DFT results

Q: What does PBEsol on HSE06 bands + spin-orbit coupling give for gallium antimonide ([111] axis strained uniaxially by +2.25%)?
A: The electron mobility averaged over all directions at 300 K is 41740 cm2/V·s, the longitudinal electron mobility (parallel to stress, 300 K) is 39940 cm2/V·s, the electron mobility μ$_{e}$ at 300 K averaged over directions normal to the stress axis is 42640 cm2/V·s, the direction-averaged hole drift mobility at 300 K is 2705 cm2/V·s, the hole mobility along the stress direction at 300 K is 681.8 cm2/V·s and the mean hole mobility transverse to the applied stress at 300 K is 3717 cm2/V·s.
Experiment gives unstrained GaSb (ZnS type, F-43m) an electron mobility of 4000 cm²/(V s) and a hole mobility of 1400 cm²/(V s).

Task: estimate the GGA-PBEsol result for BeS$_{2}$Sn (P-4m2).
Answer: softest optical mode frequency at q = 0 (negative if unstable) 95.30 cm^-1

Q: What does SevenNet-l3i5 (machine-learned potential) give for AuCu3-type Pt$_{3}$Y?
A: The softest optical mode frequency at q = 0 (negative if unstable) is 101.4 cm^-1.

Task: estimate the TPSS result for C$_{2}$HfSi (P3m1) (at the lattice parameters of TiSiC$_{2}$).
Answer: calculated lowest direct bandgap 1.109 eV

Task: estimate the PET-MAD-S 1.6 (machine-learned potential) result for NaCl-type calcium telluride (under 6 GPa pressure).
Answer: κ$_{l}$,avg (300 K) 22.46 W m⁻¹ K⁻¹ and mean κ$_{lat}$ of the monoisotopic crystal at T = 300 K 24.12 W m⁻¹ K⁻¹

Q: What does GGA-PBEsol give for IO$_{3}$Rb (R3m)?
A: The C44 is 18.59 GPa, the maximum phonon frequency at Γ (simulation cell) is 758.3 cm^-1, the ν (Hill average) is 0.229, the longitudinal sound speed in the polycrystalline material is 3.273 km s⁻¹, the polycrystalline transverse sound velocity is 1.941 km s⁻¹ and the Debye temperature derived from elastic moduli is 244.9 K.

Q: What does PET-OMat-S (machine-learned potential) give for zinc-blende boron phosphide ((001)-plane biaxial strain: -2.4%)?
A: The volume is 11 A^3/atom.
Measurements on unstrained BP (F-43m) find a volume of 11.77 Å³/atom (diffraction).

Q: What does r²SCAN give for delafossite copper indium oxide (R-3m) (remark: doubtful)?
A: The hole eff. mass (directional harmonic avg.) is 3.081 m_e.

Q: What does RPBE give for AlAsInP (Pmm2) ((001)-plane biaxial strain: -1.5%)?
A: The conduction-band effective mass is 0.09 m_e.

Task: estimate the HSE06@PBE result for cubic cadmium sulphide (F-43m).
Answer: calculated band gap 2.0 eV
In experiments on it, the band gap is 2.4 eV (sphalerite).

Q: What does Tersoff (force field) give for wurtzite GaN (P63mc) (at 3 GPa)?
A: The volume is 11 A^3/atom.
Experimentally, GaN (P63mc) at ambient pressure has a volume of 11.52 Å³/atom (diffraction).

Task: estimate the PBE+D4 result for CsH$_{4}$Rb$_{3}$ (Pm-3m).
Answer: polycrystalline transverse sound velocity 1.759 km s⁻¹ and Debye temperature derived from elastic moduli 190.2 K

Q: What does TASK give for β-Li3N (P63/mmc)?
A: The hole eff. mass (directional harmonic avg.) is 1.249 m_e.

Task: estimate the GGA-PBEsol result for B2 WMo (Pm-3m).
Answer: DOS near E$_{F}$ (about ±0.2 eV) 0.518 states/eV per atom, average band velocity magnitude at E$_{F}$ 6.434 10⁵ m/s, isotropically averaged Drude plasma energy 7.698 eV and bulk resistivity × MFP, directional mean 6.964 10⁻¹⁶ Ω m²

Q: What does GGA-PBEsol give for α-titanium (P6$_{3}$/mmc)?
A: The bulk resistivity × MFP, basal plane is 12.31 10⁻¹⁶ Ω m² and the ρ$_{0λ}$ along c is 9.813 10⁻¹⁶ Ω m².

Q: What does HSE06@PBE give for AlInP$_{2}$ (P3m1) ((0001)-plane biaxial strain: -0.8%)?
A: The calculated band gap is 2.1 eV.
Experimentally, Al0.5In0.5P (alloy, F-43m) has a smallest direct gap of 2.69 eV (film, 5 K).